We ran DFT-r2SCAN on ordered BaMg0.8Zn0.2 (space group No. 123) and found that its bandwidth of hyperbolic dispersion is 0.00 eV and its absorptive part ε_2 of the interband dielectric function averaged from 800 to 2500 nm is 22. We ran DFT-r2SCAN on the Ba-Pd compound BaPd3 (space group No. 166) and found that its logarithmic volume derivative of the magnetic moment is 7.39 and its bulk modulus under hydrostatic loading is 92.7 GPa. We ran DFT-r2SCAN on the La-Ce-Ru-Sn compound LaCeRu2Sn2 (space group No. 8) and found that its reflectance at 450 nm is 46 %, its reflectance at 550 nm is 47 %, its reflectance at 633 nm is 49 % and its reflectance at 650 nm is 50 %. When C12H22N6O10 (space group No. 2) is calculated with r2SCAN+rVV10, the nitrogen 2p occupation number per atom is 3.7 and the mean energy of the filled nitrogen 2p states measured from the valence band edge is -4.48 eV. When Cs2O (space group P-3m1) is calculated with r2SCAN+rVV10, the computed direct band gap is 2.03 eV. Experimentally, Cs2O (R-3m) has a smallest direct gap of 2.2 eV (powder, 4.2 K, optical absorption). When the Sr-In-Bi compound Sr2InBi4 (space group No. 115) is calculated with r2SCAN+rVV10, the CIE L* is 67, the a* is -3, the yellowness (b*) is -12 and the CIELAB chroma is 13. We ran r2SCAN+rVV10 on Ag5 Br2 Cl5 (space group No. 2) and found that its cell volume per atom is 22 A^3/atom. When SrCoGe3 (strontium cobalt germanide) (space group No. 107) is calculated with DFT-r2SCAN, the density of states at the Fermi energy is 0.38 per eV per atom. We ran r2SCAN shifted to the HSE06 gap on O7 Sb4 (space group No. 2) and found that its refractive index at 589 nm in a direction 26° from the b axis is 2.18, its n (λ = 589 nm, E at 46° to a) is 2.26 and its refractive index at 589 nm at 33° to the c axis is 2.28. We ran DFT-r2SCAN on Ca2MnN3 (space group Cmce) and found that its energy separation to the next valence band of the same spin is 0.00 eV. We ran r2SCAN+rVV10 on Ba2MnPd3Sb4 (barium manganese palladium antimonide) (space group No. 115) and found that its cell volume per atom is 25 A^3/atom. When Mo1 O8 Rb1 S2 (space group No. 147) is calculated with r2SCAN+U, the valence-band effective DOS at room temperature is 1.7e+21 cm^-3, the energy separation to the next valence band of the same spin is 0.32 eV and the absolute VBM↑–VBM↓ separation is 1.40 eV. We ran r2SCAN+U+rVV10 on Na6NiI8 (sodium nickel iodide) (space group No. 225) and found that its absolute value of the spin moment μ_S at the Ni site (SOC included) is 1.59 μB. When the Ti-Au-Zn compound Ti2Au8Zn (space group No. 12) is calculated with DFT-r2SCAN, the mean atoms-in-molecules (AIM) charge on Ti is 1.62 e, the mean atoms-in-molecules (AIM) charge on Au is -0.49 e and the mean atoms-in-molecules (AIM) charge on Zn is 0.67 e. When the Co-Rh compound Co3Rh2 (space group No. 12) is calculated with DFT-r2SCAN, the bare conduction-electron plasma energy E_p is 5.72 eV, the unscreened plasma energy (minimum over polarisation directions) is 5.44 eV, the lowest plasmon excitation energy is 23.36 eV, the plasmonic quality factor −ε_1/ε_2 at 633 nm is 0.29, the fraction of incident sunlight absorbed by an opaque specimen is 30 % and the light transmittance τ_v of a 10 nm layer is 14 %. When the Zr-Rh-Pd-Au compound ZrRhPdAu (space group No. 47) is calculated with DFT-r2SCAN, the elastic constant C11 is 287 GPa, the elastic constant C12 is 165 GPa, the elastic constant C13 is 150 GPa, the elastic constant C22 is 289 GPa, the elastic constant C23 is 146 GPa and the elastic constant C33 is 279 GPa.